Computed values

Compound; Symmetry; Case; observed; Theory; Remark; Result
CsYbI3; Pnma, No. 62; bromine substituting for iodine (Br(I)) (4-fold site), 1 out of 24; -; hybrid DFT (HSE06); doubtful; "calculated widest DOS gap near the Fermi level EF 3.348 eV; calculated occupied-unoccupied gap 3.348 eV"
AgCd2AlTe4; I-42m, No. 121; phosphorus substituting for tellurium (P(Te)), 1 out of 16; -; DFT (r2SCAN); -; "calculated widest DOS gap near the Fermi level EF 1.407 eV; calculated occupied-unoccupied gap 0.000 eV"
AgZnGaSe3; Cm; -; -; hybrid DFT (HSE06); -; "calculated widest DOS gap near the Fermi level EF 1.101 eV; calculated occupied-unoccupied gap 1.101 eV"
Cs2BrClF2; I4mm, No. 107; -; -; DD-r2SCANH; -; "calculated widest DOS gap near the Fermi level EF 6.406 eV; calculated occupied-unoccupied gap 6.406 eV"
ordered Sr0.5Ca0.5O2; C2, No. 5; ytterbium substituting for calcium (Yb(Ca)), 1 out of 9; -; hybrid DFT (HSE06); -; "calculated widest DOS gap near the Fermi level EF 2.265 eV; calculated occupied-unoccupied gap 2.265 eV"
In2Ga2P3As; Amm2; Al substituting for In, 1 in 8; -; MN12-SX; -; "calculated widest DOS gap near the Fermi level EF 1.318 eV; calculated occupied-unoccupied gap 1.318 eV"
corundum-type indium sesquioxide; R-3c, No. 167; scandium substituting for indium (Sc(In)), 1 out of 16; undoped In2O3 (rhombohedral (corundum-type), from the matched diffraction card and hexagonal indexing, R-3c): optical gap = 3.08 eV (powder, UV-visible absorption); mBEEF; -; "calculated widest DOS gap near the Fermi level EF 2.104 eV; calculated occupied-unoccupied gap 2.104 eV"
GeSb2Te4; R3m; Mn substituting for Sb (site 2 of 2), 1 in 8; -; hybrid DFT (HSE06); doubtful: the moment doesn't fit the electron count, so bands are partly filled on this k-mesh; "calculated widest DOS gap near the Fermi level EF 0.452 eV; calculated occupied-unoccupied gap 0.000 eV; total spin magnetic moment of the cell 4.5 μ_B; largest single-site spin moment (m_max) 4.453 μ_B"